- MgAgAs-type LuNiSb, at 8 GPa: PET-OMAD-S (machine-learned potential) shear modulus (Hill average) 64.98 GPa, Young's modulus (Hill average) 168.7 GPa, elastic constant C11 260.6 GPa, elastic constant C12 78.15 GPa, elastic constant C44 51.64 GPa, Poisson's ratio (Hill average) 0.298
- In3SbP2As2 (space group Amm2): HSE energy of formation -0.07 eV/atom
- YTl2BiSe2S2 (space group P2/m): LDA (remark: doubtful: it includes the strain energy of another functional's geometry) energy of formation -0.93 eV/atom
- Pd2GeO6 (space group C2/m): TM mean electron mass 0.95 m_e
- RbK3Na2As2 (space group P3m1), -2% uniaxial strain along [11-20]: vdW-DF-cx volume 32.6 Å³/atom
- AgNi2AlO4 (space group I-42m), on the lattice of AgZn2AlO4: HSE net moment 0.50 μB/atom
- CdSiP2 (space group I-42d), +0.5% uniaxial strain along [100]: r²SCAN energy relative to the unstrained cell 0.137 meV/atom, uniaxial stress, positive in tension 0.415 GPa
- magnesite (MgCO3), -1.5% biaxial strain in the (0001) plane: HSE06@PBE calculated band gap 7.14 eV
- V5Mo (space group P-3m1), +1.2% biaxial strain in the (0001) plane: r²SCAN (remark: doubtful) energy relative to the unstrained cell 1.571 meV/atom
- KNaCdO2 (space group C2/m): rev-vdW-DF2 (remark: doubtful: it includes the strain energy of another functional's geometry) energy of formation -1.29 eV/atom
- BaZrS3 (space group C2/m): rev-vdW-DF2 (remark: doubtful: the gap is so narrow that the bands may be crossed or inverted) calculated smallest direct gap 0.057 eV; vs experiment: BaZrS3 (distorted perovskite, Pnma): band gap 1.83 eV (powder, diffuse reflectance and transmittance)
- PbSnSeTe (space group R3m): PET-OMAD-S (machine-learned potential) (remark: without LO-TO splitting) top optical phonon 120 cm-1
- K2MgH3F (space group Immm), +2% biaxial strain in the (001) plane: r²SCAN lowest optical phonon at the zone centre (negative if imaginary) 108.7 cm⁻¹, mean electronic relative permittivity 2.602, long-wavelength refractive index (mean over directions) 1.613
- CdHgZn2Se4 (space group Cm), -2% uniaxial strain along [100]: HSE lattice constant a 15.18 Å, lattice constant b 4.201 Å, lattice constant c 7.267 Å, density 6.090 g/cm³, mean distance to the nearest neighbour 2.516 Å, shortest distance from Cd to its first shell of neighbours 2.630 Å
- HfRu2Ti (space group P4/mmm): LDA energy of formation -0.72 eV/atom
- ScAl4Sb2P3 (space group P1): HISS (remark: doubtful: it includes the strain energy of another functional's geometry) energy of mixing from ScAl4P5 and ScAl4Sb5 in the I-4 structure 43.52 meV/atom
- Al6P5As (space group C222): GGA-PBEsol volume 20.9 Å³/atom
- TlHfS2Cl (space group P21/m), -1.5% uniaxial strain along [010]: HSE calculated smallest direct gap 2.191 eV
- HfNbN2 (space group P-6m2), 1 + 1 superlattice: HSE density of states within about 0.4 eV of the Fermi level 0.282 states/eV per atom
- RuTaO4 (space group I41md): AM05 (remark: doubtful: the smearing may have much effect on the result) largest spin moment on one atom 0.124 μB
- CrMn2Ni (space group P4/mmm), +0.75% uniaxial strain along [100]: r²SCAN (remark: doubtful) lattice constant c 5.809 Å, density 6.985 g/cm³, mean distance to the nearest neighbour 2.559 Å, shortest distance from Ni to its first shell of neighbours 2.544 Å, longest distance from Ni to its first shell of neighbours 3.022 Å, mean transverse strain -0.267 %
- Al4P2AsSb (space group P3m1): PET-OMat-S (machine-learned potential) lowest optical phonon at the zone centre (negative if imaginary) 49.96 cm⁻¹, mean lattice thermal conductivity at 300 K 24.20 W/(m K), lattice thermal conductivity across the c axis at 300 K 29.51 W/(m K), lattice thermal conductivity along the c axis at 300 K 13.56 W/(m K), mean lattice thermal conductivity at 300 K with a single isotope of each element 24.36 W/(m K)
- Si5C3 (space group I-42m), +3% uniaxial strain along [001], other dimensions held: HSE calculated smallest direct gap 1.033 eV
- MgZn2CdTe4 (space group Pm): r²SCAN mean electron mass 0.13 m_e
- GaAl3Sb4 (space group Pmm2): r²SCAN energy of formation -0.26 eV/atom
- Na2PbCdCl6 (space group R3): GGA-PBEsol bulk modulus 28 GPa
- ZnCd3SeTe3 (space group R3m): r²SCAN mean electron mass 0.10 m_e
- MgHgZn2Te2Se2 (space group C2): HSE volume 28.4 Å³/atom
- γ-Sr2GeSe4: HSE calculated smallest direct gap 2.750 eV; vs experiment: band gap 2.0 eV (optical)
- TiV2 (space group I4/mmm): HSE elastic Debye temperature 402.7 K
- In4GaAs2Bi3 (space group R3m): r²SCAN energy of formation -0.15 eV/atom
- MgCeSn (space group I4/mmm): HSE (remark: doubtful) lowest optical phonon at the zone centre (negative if imaginary) 65.50 cm⁻¹